With DFT (LDA), we obtain for Cu_Fe in a sheet of Co1 Fe1 O4 (1 in 6) a near-Fermi-level density of states (DOS, window half-width ≈ 0.4 eV) of 0.710 states/eV per atom, a DOS spin polarization near EF of -51.53 %, a cell spin magnetic moment of 14.97 μB and a largest single-site spin moment (m_max) of 1.755 μB.
When Co2B (I4/mcm) is measured, the ordered moment is 0.8 μB (tetragonal CuAl2-type, for Co). With DFT (PBEsol), we obtain for Co2B (I4/mcm) a near-Fermi-level density of states (DOS, window half-width ≈ 0.4 eV) of 1.034 states/eV per atom, a DOS spin polarization near EF of -51.63 % and a largest single-site spin moment (m_max) of 1.044 μB.